Computed values

AM05 run on ordered Mg0.25Cd0.75O [Pmmm, No. 47] finished: volume = 12.2 Å³/atom
MACE-MPA-0 (machine-learned potential) run on manganese telluride (MnTe) [P6_3/mmc, No. 194], (0001)-plane biaxial strain: -1% finished: volume = 23.8 Å³/atom; vs experiment: unstrained MnTe (P63/mmc): volume = 25.08 Å³/atom (diffraction)
PET-OMat-S (machine-learned potential) run on RbS2V [R-3m, No. 166] finished: volume = 22.0 Å³/atom
HSE06 run on As4SSc4Zn [R3m, No. 160] finished: volume = 26.8 Å³/atom
HSE06 run on stannite CdCu2GeTe4 finished: volume = 28.9 Å³/atom
HSE12s+SOC run on SrHg4Ge3 [P4/mmm] finished: volume = 24.3 Å³/atom
SCAN+rVV10 run on alpha′-CoFe finished: volume = 11.2 Å³/atom; vs experiment: volume = 11.66 Å³/atom (diffraction)
r2SCAN run on AsGa2N [R3m, No. 160] finished: volume = 16.8 Å³/atom